Computed values

[optB86b-vdW] tetragonal ZrS₂ (zirconium disulfide) (P4₂/nmc): density = 3.10 g/cm^3, formation energy with respect to competing phases = 376 meV/atom [lab value: ZrS2 (hexagonal, P-3m1): density 3.82 g/cm³ (theoretical density)]
[HSE06] cubic TaIrSn (F4̄3m): calculated smallest direct band-gap energy E_g,dir = 2.34 eV [lab value: smallest direct gap 2.4 eV (powder, diffuse reflectance)]
[r²SCAN] hexagonal TmNi₂Sn (P6₃/mmc): formation enthalpy = -0.50 eV/atom
[r2SCAN+rVV10] tetragonal SrBiO₃ (I4/m): calculated electronic band gap = 0.50 eV
[r2SCAN+D4] triclinic NH₃S₂O₆ (P1), NSP calculation: formation enthalpy = -1.00 eV/atom
[r²SCAN] orthorhombic KFe₂Te₂ (Cmmm): calculated electronic band gap = 0.28 eV
[r2SCAN+D4] orthorhombic HgIBr (mercury(II) bromide iodide) (Pmn2₁): calculated smallest direct band-gap energy E_g,dir = 1.86 eV [lab value: HgIBr (alloy, Cmc21): band gap 2.7 eV (approximate absorption edge from UV-vis diffuse reflectance)]
[r²SCAN] cubic ScNi₄Au (F4̄3m): calculated electronic band gap = 0.00 eV